Simulation summary

Task: estimate the SCAN result for YTaPt2 (space group Amm2) (remark: doubtful: it includes the strain energy of another functional's geometry).
Answer: E_f -0.99 eV atom⁻¹

When CoFe (Pm-3m) is measured, the volume is 11.66 Å³/atom (diffraction).
Task: estimate the EAM (force field) result for CoFe (space group R-3m).
Answer: volume 11.3 Å³/atom